Experiment gives MgO (Fm-3m) a volume of 9.34 Å³/atom (296 K, diffraction). When rhombohedral MgO in R3m is calculated with rigid-ion Morse (force field), the volume is 12 Å3/atom.
When orthorhombic Nb<sub>2</sub>NaLiS<sub>6</sub> in Pmm2 is calculated with GGA-PBEsol, the volume is 25 Å3/atom.